According to DFT (LDA), the (100) surface plane of Ag1 Cu1 Zr4 [No. 12] (film thickness 22.7 Å) has a density of electronic states g(E) within roughly 0.2 eV on either side of the Fermi level of 0.958 states/eV per atom.

According to DFT-PBE, the (100) surface plane of Cu2 I1 N2 Sc1 [No. 119] (film thickness 6.1 Å) has an avg. NN distance r_NN of 2.128 Å, a vertical distance between the film's topmost and bottommost nuclei of 6.085 Å and a shortest nearest-neighbor distance of 1.865 Å.

According to DFT-PBEsol, a neutral cobalt-on-tin antisite defect in Co1 Ru2 Sn1 [No. 225] (calculated in a cell of 32 atoms) (remark: doubtful) has a total spin magnetic moment of the cell of 20.39 Bohr magnetons.

At the PBE+D4 level, Ag2 F1 [No. 164] shows a density of electronic states g(E) within roughly 0.2 eV on either side of the Fermi level of 0.123 states/eV per atom.

According to PBE+D3(BJ), a neutral arsenic-on-antimony antisite defect (site 3 of 3) in Al7 As4 Sb3 [No. 160] (42-atom host supercell, chemical potentials taken from the elemental phases) (remark: doubtful: it includes the strain energy of another functional's geometry) has a defect formation enthalpy ΔH_f of -0.9 eV.

According to DFT-HSE06, the (11-20) surface plane of ordered Ga0.5Al0.5As0.5Sb0.5 [No. 156] (film thickness 8.3 Å) has a VBM depth below vacuum of 5.4 eV.

At the rev-vdW-DF2 level, Mo1 S4 Ta1 [No. 12] shows a density of electronic states g(E) within roughly 0.4 eV on either side of the Fermi level of 0.496 states/eV per atom.

At the AM05 level, the (11-20) surface plane of As2 Cd1 O6 [No. 162] (film thickness 7.3 Å) shows a VBM depth below vacuum of 7.4 eV.

At the DFT-PBE level, an arsenic-on-germanium substitution (next to 1 Ge and 3 Sn) in ordered Ge0.75Sn0.25 [No. 156] (substituted fraction x = 1/27) shows a unit cell dimension a of 4.224 Å, a cell length c of 6.981 Å, a ⟨d⟩ from the doped site to its 4 NNs of 2.650 Å and a lattice volume change on a per-atom basis of 0.335 %.

According to PET-OMat-S (machine-learned potential), the (11-20) surface plane of Al1 Ga2 P2 Sb1 [No. 156] (film thickness 4.0 Å) has a surface energy σ of 0.5 J m-2.

At the DFT-r2SCAN level, Mo2 W1 [No. 12] shows a density of electronic states g(E) within roughly 0.4 eV on either side of the Fermi level of 0.536 states/eV per atom.

According to PET-OMAD-S (machine-learned potential), a substitutional bismuth impurity in Te-I (substituted fraction x = 1/27) has an energy of substitution of -0.4 eV.

At the DFT-PBEsol level, Cd substituting for Ga in a sheet of GaS (1 in 18) shows a unit cell dimension a of 3.619 Å, a height difference Δz between the highest and lowest atoms of 4.670 Å, a ⟨d⟩ from the doped site to its 4 NNs of 2.516 Å and a relative variation of the area per atom of 1.732 %.

According to DFT-PBE, the (010) surface of CsRbAu2Se2 [Amm2] (14.3 Å film) has a theoretical minimum direct energy gap of 1.607 eV.

At the DFT-PBEsol level, a neutral nitrogen monovacancy (next to 6 Ti) in N3 Ti2 Zr1 [No. 164] (calculated in a cell of 24 atoms) shows a density of electronic states g(E) within roughly 0.4 eV on either side of the Fermi level of 0.430 states/eV per atom.

According to DFT-r2SCAN, the (010) surface plane of Al3 Ni1 Pt1 Ti1 [No. 38] (film thickness 7.8 Å) has a workfunction of 4.5 eV.

At the DFT-PBEsol level, marcasite FeTe2 shows a volume per atom of 20 Å^3/atom. In experiments on FeTe2 (Pnnm), the volume is 21.44 Å³/atom (diffraction).

At the DFT-PBEsol level, the (010) surface plane of Co1 F4 Na1 [No. 65] (film thickness 14.2 Å) shows a surface energy σ of 0.2 J m-2.

According to HSEsol, an isolated sheet of 1T-SnSe2 [No. 164] (1-layer) has a theoretical bandgap energy of 1.4 eV. In the lab, bulk SnSe2 (1T layered hexagonal (trigonal), P-3m1) shows a band gap of 1.0 eV (optical absorption).

According to DFT-r2SCAN, a neutral N vacancy (site 2 of 2) in Hf4N3 [I4/mmm] (35-atom cell) has an average outward displacement of the defect's nearest neighbors of 0.007 Å and a largest atomic shift in the host crystal of 0.032 Å.

At the DFT-PBEsol level, the (100) surface plane of γ-TiCu (film thickness 4.7 Å) (remark: doubtful: it includes the strain energy of another functional's geometry) shows a surface energy σ of 2.3 J m-2.

According to non-SCC DFTB (tight binding), O2 Si1 [No. 20] has a volume per atom of 14 Å^3/atom. Experiment gives O2 Si1 (C2221) a volume of 15.08 Å³/atom (diffraction).

According to DFT-PBE, the (100) surface plane of Ba2 O3 Pd1 [No. 71] (film thickness 7.7 Å) has a surface energy σ of 0.8 J m-2.

According to DFT-PBEsol, a gallium-on-germanium substitution (4-fold site) in ordered Ge2.5Si0.5N4 [No. 166] (substituted fraction x = 1/10) has an energy of substitution of 0.8 eV.